We ran rev-vdW-DF2 on trigonal VSbS₃ [P3m1] and found that its magnetization M is 0.40 Bohr magnetons per atom. We ran PET-OMat-S (machine-learned potential) on tetragonal NbRu [P4/mmm] ([110], [001] shear strain component = +2.4%) and found that its strain energy per atom is 1.370 meV/atom and its shear stress τ is 1.152 GPa. We ran LDA on trigonal Sn₆C₅Ge [P31m] and found that its harmonic average of the effective mass of holes over crystal directions is 0.165 mₑ. When Ge4SSe3 [Cm] is calculated with r2SCAN+rVV10, the harmonic average of the effective mass of holes over crystal directions is 1.181 mₑ and the relative energy vs. Pm ordering is -0.527 meV/atom. When trigonal Pb₂Bi₂Te₅ [P-3m1] is calculated with r2SCAN+rVV10, the volume per atom is 35.2 Å³/atom. When NiAl2 [C2/m] (-1.5% biaxial strain in the (001) plane) is calculated with GGA-PBEsol, the lattice constant a is 12.61 Å, the lattice constant b is 2.794 Å, the c lattice constant is 4.495 Å, the crystallographic density D_x is 4.801 g cm⁻³, the average nearest-neighbor distance is 2.455 Å and the minimum first-shell coordination distance d_min of Ni is 2.444 Å. We ran GGA-PBEsol on trigonal In₂AlBi₃ [P3m1] and found that its lowest optical phonon frequency at Γ (imaginary shown as negative) is 15.97 cm⁻¹. When trigonal Ga₂NAs [P3m1] (biaxial ε_∥ = -1.2%, (0001) plane) is calculated with r²SCAN, the D(E) averaged from about 0.2 eV below to about 0.2 eV above E_F is 0.124 states/eV per atom. We ran GGA-PBE on rhombohedral Ga₂Al₃P₃As₂ [R3m] (uniaxially strained by +2.25% along [0001]) and found that its avg. transverse strain ε_T is -0.400 %. When orthorhombic CoAu₂Ag [Pmm2] is calculated with LDA (remark: doubtful: it includes the strain energy of another functional's geometry), the enthalpy of formation is 0.34 eV per atom. When VTa2NbO8 [Cmmm] (-2% biaxial strain in the (010) plane) is calculated with rSCAN, the D(E) averaged from about 0.4 eV below to about 0.4 eV above E_F is 0.345 states/eV per atom, the spin polarization near the Fermi level is 39.83 % and the largest on-site spin moment is 2.131 μB. When tetragonal MgSnSe₂ [P4mm] is calculated with LDA (remark: doubtful: the gap is so narrow that the bands may be crossed or inverted), the computed bandgap energy is 0.02 eV. We ran HSE06@PBE on SrZnO2 [P3m1] (at 0.5 GPa) and found that its computed bandgap energy is 2.71 eV. Experimentally, SrZnO2 (Pnma) has a band gap of 3.95 eV (nanostructure, optical absorption edge). When monoclinic Cs₂LiCo₃F₁₂ [C2/m] is calculated with r²SCAN, the largest on-site spin moment is 3.220 μB. When monoclinic Cu₆STeCl₂ [C2] is calculated with GGA-PBE, the computed bandgap energy is 0.68 eV. When CoPt3Ge2Si2 [Pm] is calculated with GGA-PBEsol, the enthalpy of formation is -0.59 eV per atom.